HSE06 hybrid DFT gives intermetallic YLuAl2 (#123) a volume of 22.5 A^3/atom.
DFT (PBEsol) predicts that intermetallic NbRhCo4 (#216) has a volume of 12.0 A^3/atom.
HSE06 hybrid DFT predicts that beryllium magnesium tin arsenide (BeMgSn2As4) (#121) has a volume of 24.6 A^3/atom.
r2SCAN+SOC gives Ag2GeTe2S (#36) a volume of 28.0 A^3/atom.
optB88-vdW gives Hf2SnS2Se4 (#156) a volume of 24.9 A^3/atom.
SevenNet-l3i5 (machine-learned potential) predicts that KClF6 (R-3) (+1.5% uniaxial strain along [11-20]) (remark: doubtful) has a volume of 15.0 A^3/atom.
PET-OMat-S (machine-learned potential) predicts that thallium magnesium aluminum chloride (TlMgAlCl6) (#149) has a volume of 28.3 A^3/atom.
LAK predicts that CaRu2SiGe (#107) has a volume of 17.9 A^3/atom.
r2SCAN meta-GGA predicts that intermetallic NbMo5 (#65) has a volume of 16.0 A^3/atom.
HSE06 hybrid DFT gives MoO3 (P4/ncc) a volume of 14.0 A^3/atom. When MoO3 (Pnma) is measured, the volume is 12.68 Å³/atom (diffraction).
r2SCAN meta-GGA predicts that Ge5S2Se2Te (R3m) has a volume of 23.5 A^3/atom.
PBEsol+D3(BJ) predicts that Ag3AuSe2 (R-3c) has a volume of 20.3 A^3/atom. When Ag3AuSe2 (I4132) is measured, the volume is 20.62 Å³/atom (diffraction).
EAM (force field) gives intermetallic MgAg2Al2 (#12) (+2.4% equibiaxial strain in (001)) (remark: doubtful: it relaxed to a cell whose proportions differ from the given one's by over 8%) a volume of 18.9 A^3/atom.
HSE06+D3(BJ) gives ordered In0.25Ga0.75Te0.5S0.5 (#156) (external pressure of 1.5 GPa) a volume of 24.6 A^3/atom.
mBEEF predicts that ordered Mg0.25Cd0.25Zn0.5O (#111) has a volume of 13.0 A^3/atom.
HSE06 hybrid DFT predicts that SrCaIr4Ge4 (Cmmm) has a volume of 18.3 A^3/atom.
PET-OMAD-S (machine-learned potential) predicts that strontium aluminum tin silicide (SrAl2SnSi) (#107) (remark: doubtful: it relaxed to a cell whose proportions differ from the given one's by over 8%) has a volume of 23.2 A^3/atom.
r2SCAN meta-GGA predicts that Ag2B (P-3m1) has a volume of 14.1 A^3/atom.
HISS+SOC predicts that ordered RbLi2P0.5Sb0.5 (#25) has a volume of 26.3 A^3/atom.
HSE06 hybrid DFT gives silver calcium arsenide (Ag4CaAs2) (#166) a volume of 20.1 A^3/atom.
TM gives MgCd5S2Te4 (P3m1) (at 1.5 GPa) a volume of 29.9 A^3/atom.
HISS gives Gd6TeO12 (#148) a volume of 14.1 A^3/atom.
r2SCAN meta-GGA predicts that ZrSiO4 (#119) has a volume of 23.4 A^3/atom. As measured, ZrSiO4 (I41/amd) has a volume of 10.91 Å³/atom (diffraction).
PET-OMat-S (machine-learned potential) gives MoAl3 (P63/mmc) a volume of 15.4 A^3/atom. In experiments on MoAl3 (Cm), the volume is 15.11 Å³/atom (diffraction).
HSE06 hybrid DFT gives La5YSnSiC2 (#71) a volume of 26.9 A^3/atom.
DFT (PBEsol) predicts that intermetallic Ti6PdSn2 (#189) has a volume of 17.6 A^3/atom.
OFR2 gives calcium lanthanum tantalum oxide (Ca2LaTaO6) (#148) (external pressure of 5 GPa) a volume of 13.8 A^3/atom.
r2SCAN+D3(BJ) predicts that PbSi5C6 (P-4m2) has a volume of 11.3 A^3/atom.
PET-OMAD-S (machine-learned potential) predicts that scandium indium sulfide (ScInS2) (#160) (-1.2% equibiaxial strain in (0001)) has a volume of 21.1 A^3/atom.
PET-OMat-S (machine-learned potential) gives potassium rhodium selenide (KRhSe2) (#166) a volume of 23.4 A^3/atom.
HSE06+D3(BJ) gives vanadium sulfide (V2S5) (#11) a volume of 19.1 A^3/atom.
MS1 gives scandium zirconium nitride (ScZrN) (#187) a volume of 16.0 A^3/atom.